DFT results

## L12 LaPd3 [Pm-3m]
DFT (PBEsol) results
density: 10.63 g/cm³
mean nearest-neighbor separation: 2.935 angstrom
lattice parameter a: 4.151 angstrom
mean distance between the lanthanum site and the 12 closest atoms: 2.935 angstrom
expt.: a = 4.226 Å (295 K)

## Ba4Sr6PdAu [Pmmm]
DFT (PBEsol) results
density: 3.932 g/cm³
mean nearest-neighbor separation: 3.457 angstrom
lattice parameter a: 4.398 angstrom
unit-cell edge length b: 6.048 angstrom
unit-cell parameter c: 21.89 angstrom
mean distance between the gold site and the 6 closest atoms: 3.060 angstrom

## Co6IrGe4 [P3m1]
DFT (PBEsol) results
density: 10.07 g/cm³
mean nearest-neighbor separation: 2.347 angstrom
lattice parameter a: 3.967 angstrom
unit-cell parameter c: 10.12 angstrom
mean distance between the iridium site and the 11 closest atoms: 2.594 angstrom

## CuZnGaSe3 [Cm], Cm ordering, 57% unlike pairs
r2SCAN meta-GGA results
density: 5.413 g/cm³
mean nearest-neighbor separation: 2.390 angstrom
lattice parameter a: 6.893 angstrom
unit-cell edge length b: 11.96 angstrom
unit-cell parameter c: 6.875 angstrom
angle β between the conventional lattice vectors a and c: 109.4 °